PBE+D3(BJ) predicts that ordered W0.5Mo0.5SeTe [No. 156] (under biaxial strain of +2.25% in the (0001) plane) has a lowest zone-centre optic mode frequency (negative when imaginary) of 27.85 1/cm.
PBE predicts that ordered InP0.8As0.2 [No. 119] (under biaxial strain of -0.75% in the (001) plane) (remark: doubtful: the gap is so narrow that the bands may be inverted) has a hole effective mass (harmonic mean over directions) of 0.055 mₑ.
PBEsol gives the Fe-Pt-Ni compound FePtNi6 [No. 25] (under biaxial strain of +2% in the (010) plane) a lattice parameter along the a axis of 4.160 Å, a unit-cell parameter b of 4.954 Å, a lattice parameter c of 4.434 Å, a mass density of 10.96 g/cc, a mean nearest-neighbour distance of 2.456 Å and a shortest Ni nearest-neighbour distance of 2.431 Å.
LDA gives a sheet of MoSeTe (strained +4.8% along both in-plane axes) a theoretical direct band gap of 1.001 eV.
r2SCAN gives InBAsSb [No. 25] a distance from In to its farthest first-shell neighbor of 2.925 Å.
BLYP gives ordered Ge0.5Si0.5O2 [No. 150] (remark: doubtful) a hole effective mass (harmonic mean over directions) of 2.332 mₑ.
r2SCAN+rVV10 predicts that ordered NiS0.5Se0.5 [No. 187] has an electronic density of states near the Fermi level (within about 0.2 eV) of 0.630 states/eV per atom, a modulus of rigidity (Hill average) of 14.29 GPa, an E_VRH of 41.46 GPa, a single-crystal elastic constant C11 of 181.1 GPa, a single-crystal elastic constant C12 of 139.6 GPa and a single-crystal elastic constant C13 of 105.8 GPa.
r2SCAN gives HfSnSi2O8 [No. 65] a theoretical direct band gap of 3.630 eV.
When InSb (F-43m) is measured, the band gap is 0.18 eV (cubic, 300 K). revPBE+D3(BJ) predicts that zinc-blende InSb [No. 216] has a theoretical band gap of 0.00 eV.
MACE-MPA-0 (machine-learned potential) predicts that the europium ruthenium gallium arsenide EuRu2GaAs [No. 107] (under biaxial strain of -0.75% in the (001) plane) has a volume of 18.9 Å^3/atom.
r2SCAN gives a sheet of niobium telluride NbTe2 (remark: doubtful) an electronic density of states near the Fermi level (within about 0.2 eV) of 0.734 states/eV per atom.
Measurements on ZnSe (P63mc) find a volume of 22.39 Å³/atom (diffraction). PBEsol gives wurtzite ZnSe [No. 186] a volume of 22.5 Å^3/atom.
PBE predicts that Sr2ZrSnO6 [P4/mmm] (remark: doubtful) has a hole effective mass (harmonic mean over directions) of 1.335 mₑ.
HSE06@PBE predicts that HfSi2N4 [No. 11] (fixed GeSi2N4 cell) has a theoretical direct band gap of 3.700 eV.
When InAs (F-43m) is measured, the volume is 27.79 Å³/atom (diffraction). PBE predicts that zinc-blende InAs has a volume of 29.6 Å^3/atom.
PBE gives ordered Sn0.25Ge0.25Si0.5O2 [No. 35] (-3% (001) biaxial strain, out-of-plane dimension fixed) a me* of 0.31 mₑ.
HSE06 predicts that TiSiO4 [No. 65] has a theoretical band gap of 2.64 eV.
PBEsol predicts that the tantalum titanium silicide TaTi3Si4 [No. 47] (uniaxially strained by -1.6% along [100]) has a lattice parameter along the a axis of 3.497 Å, a unit-cell parameter b of 4.325 Å, a lattice parameter c of 7.617 Å, a mass density of 6.297 g/cc, a mean nearest-neighbour distance of 2.577 Å and a shortest Ti nearest-neighbour distance of 2.558 Å.
r2SCAN+D3(BJ) gives GaB5N6 [P-62m] (-2.4% biaxial strain in the (11-20) plane) a volume of 9.2 Å^3/atom.
PBEsol predicts that the vanadium molybdenum nitride V3Mo2N5 [No. 166] has a volume of 9.0 Å^3/atom.
r2SCAN predicts that PbSiGe2 [No. 115] (under biaxial strain of +0.5% in the (001) plane) has a lattice parameter along the a axis of 4.175 Å, a lattice parameter c of 5.993 Å, a mass density of 6.049 g/cc, a mean nearest-neighbour distance of 2.519 Å, a shortest Ge nearest-neighbour distance of 2.463 Å and a distance from Ge to its farthest first-shell neighbor of 2.686 Å.
r2SCAN gives ordered Sc0.5In0.5N [No. 123] a single-crystal elastic constant C33 of 316.8 GPa and a single-crystal elastic constant C44 of 140.6 GPa.
r2SCAN+rVV10 predicts that NiPS3 [C2/m] (+0.75% biaxial strain in the (001) plane) has a magnetic moment of 0.00 μB/atom.
rev-vdW-DF2 predicts that ordered MgMnS0.5Se0.5Te [No. 99] (fixed Mg2Zn2SSeTe2 cell) has a mean nearest-neighbour distance of 2.635 Å and a mean first-shell distance at the Mn site of 2.736 Å.